Calculated properties

DFT-r2SCAN predicts that FeNiP (P-62m) (+1.8% shear, axes [11-20] and [0001]) has a calculated band gap of 0.00 eV.

HSE12s predicts that Nb3S2 (I4/mmm) has a calculated band gap of 0.00 eV.

rSCAN gives Ag2CO3 (P21/m) a calculated band gap of 0.80 eV. When it is measured, the band gap is 2.36 eV (monoclinic, powder, UV-vis diffuse reflectance).

DFT-HSE06 predicts that Al2B2PAs3 (Cm) has a calculated band gap of 1.21 eV.

DFT-HSE06 gives NiWO4 (P2/c) (+3% biaxial strain in the (100) plane) (remark: not the ground state) a calculated band gap of 3.64 eV. In the lab, unstrained NiWO4 (monoclinic wolframite, P2/c) shows a band gap of 3.0 eV (powder, 300 K, optical absorption).

DD-r2SCANH predicts that ordered Mg0.25Cd0.25Zn0.5Te0.25Se0.75 (Cm) (+1.5% shear, axes [010] and [001]) has a calculated band gap of 2.62 eV.

HISS+SOC gives Sc2GeS4 (R-3m) a calculated band gap of 0.00 eV.

MS-B86bl predicts that ordered InAs0.8Sb0.2 (I-4) (+2.4% shear, axes [001] and [110]) has a calculated band gap of 0.00 eV.

DFT-PBEsol predicts that ordered Mg0.25Zn0.75O (Cmmm) has a calculated band gap of 1.32 eV. As measured, Mg0.25Zn0.75O (alloy, wurtzite, P63mc) has a band gap of 3.8 eV (film, 300 K, optical absorption).

GW (G0W0@r2SCAN) gives ScInAlN3 (P3m1) (biaxially strained by +2% in the (0001) plane) a calculated band gap of 2.99 eV.

GW (G0W0@HSE06) predicts that AgGa2PSe2 (I-4m2) has a calculated band gap of 1.61 eV.

rVV10 gives VPb2Br6 (C2/m) a calculated band gap of 0.65 eV.

HISS predicts that SbTaO4 (Cmc2_1) has a calculated band gap of 4.48 eV. Experiment gives SbTaO4 (phase not stated) a band gap of 3.7 eV (powder).

r2SCAN+SOC predicts that ZrPt8 (I4/mmm) (using the WPt8 cell parameters) has a calculated band gap of 0.00 eV.

DFT (LDA) predicts that ordered CaSe0.5Te0.5 (P-6m2) has a calculated band gap of 2.09 eV.

DFT-PBEsol gives ordered Mg0.2Cd0.4Zn0.4O (R3m) (biaxially strained by +2% in the (10-10) plane, cell otherwise fixed) a calculated band gap of 0.20 eV.